Computed values

PBE+D3 predicts that a (10-10) surface slab of GaN (around 14 Å in thickness) has a valence band maximum below the vacuum level of 5.6 eV. SevenNet-l3i5+D3(BJ) (machine-learned potential) predicts that In4Al4AsP3Sb4 (R3m) has an elastic stiffness c44 of 20.33 GPa, a highest zone-center phonon frequency of the computed cell of 430.1 1/cm and an E_mix (ref. InAlAsSb and InAlPSb, both R3m) of -3.363 meV per atom. PBE predicts that Ge on the Al site in orthorhombic AlCuRu₂ (Pmn2₁) (Ge doping level: 25%) has a N(E) within ~0.4 eV of EF of 1.014 states/eV per atom. SevenNet-0 (machine-learned potential) predicts that orthorhombic ordered Zr₀.₅Ti₀.₅O₂ (Pmmm) has a heat of formation of -3.1 eV atom⁻¹. In experiments on ZrTiO4 (alloy, Pbcn), the formation enthalpy is -2024 kJ/mol (298.15 K, oxide-melt solution calorimetry). TPSS predicts that monoclinic VTi₃O₈ (Cm) has a net magnetization of 0.1 Bohr magnetons per atom. rev-vdW-DF2 gives Nb substituting for Ti (next to 3 Se and 3 Te) in Ti2SSe2Te (P3m1) (1 in 8) a lattice constant a of 3.476 Å, a lattice parameter c of 12.89 Å, a mean dopant-site bond length (CN = 6) of 2.686 Å and a ΔV/V (per-atom volumes) of -0.118 %. mBJ predicts that tetragonal GaInAl₂Sb₄ (P-42m) has a harmonic mean of the directional hole effective masses of 0.166 m₀. PBEsol predicts that Zn3TeN4 (Pmn21) has a harmonic mean of the directional hole effective masses of 0.201 m₀. PBEsol predicts that the (001) surface of Ni3Sn2Sb2 (C2/m) (15.4 Å film) has a N(E) within ~0.2 eV of EF of 0.509 states/eV per atom. PBEsol predicts that a (110) slab of orthorhombic VTiGe₄ (F222) (4.2-Å-thick slab) has an E_vac − EF of 4.5 eV. PBEsol gives tetragonal Pd₂WTiSi₄ (P4/mmm) a N(E) within ~0.4 eV of EF of 0.497 states/eV per atom. LDA gives the (0001) surface of β-Si3N4 (P63/m) (4.4 Å film) a CBM depth below vacuum of 4.9 eV. As measured, Si3N4 (amorphous) has an electron affinity of 2.1 eV. PBE0@PBE predicts that a (110) slab of zincblende Si₀.₅Ge₀.₅ (7.8 Å thick hydrogen-passivated film) has a calculated direct gap Eg,dir of 2.491 eV. PET-OMat-S (machine-learned potential) predicts that a (001) slab of orthorhombic Cu₂LiF₅ (Cmcm) (9.7-Å-thick slab) has a surface formation energy of 0.3 J/m^2. PET-OMat-S (machine-learned potential) gives a (11-20) slab of rhombohedral PdRuSi₄ (R-3m) (4.0-Å-thick slab) a surface formation energy of 1.1 J/m^2. LDA gives a (001) slab of C2/c clinoferrosilite (FeSiO₃) (5.0-Å-thick slab) (remark: doubtful: it includes the strain energy of another functional's geometry) a surface formation energy of 1.3 J/m^2. LDA gives a neutral C interstitial defect in laitakarite (Bi₄Se₃) (R-3m) (supercell size: 28 atoms, chemical potential limit: Se-rich) (remark: doubtful: it includes the strain energy of another functional's geometry) an E_f of 4.0 eV. r²SCAN gives a neutral Ru-on-Cu antisite defect in tetragonal Al₄CuRu (I422) (pure-element reservoirs, 24-atom supercell) an E_f of -0.3 eV. PBEsol predicts that a (110) slab of tetragonal NiCu (P4/mmm) (5.3-Å-thick slab) has an E_vac − EF of 4.9 eV. PBE+D3(BJ) gives β-InSe a V/N of 29 Å³ per atom. HSE06@PBE gives a neutral O vacancy (next to 1 Ge and 2 Mg) in monoclinic Mg₂SiGeO₆ (Cm) (supercell of 30 atoms) a calculated largest gap near EF of 4.612 eV and a calculated HOMO-LUMO gap of 4.612 eV. PBEsol gives the (110) surface of half-Heusler NiMnSb (F-43m) (8.2 Å film) (remark: doubtful: the average over energy may be far from the value at the Fermi level itself, and can even change the other way) a DOS spin polarization near EF of 61.40 %. PBEsol gives rhombohedral PdCo (R-3m) a N(E) within ~0.2 eV of EF of 1.098 states/eV per atom, a mean carrier speed at the Fermi energy of 3.564 10⁵ m/s, a DOS spin polarization near EF of -74.06 % and a maximum site-projected spin moment of 1.982 Bohr magnetons. As measured, PdCo (phase not stated) has an ordered moment of 2 μB (for Co, neutron diffraction). r²SCAN predicts that a (010) slab of monoclinic ordered Sc₀.₅In₀.₅N (C2/m) (6.5-Å-thick slab) has a calculated band gap of 0.6 eV.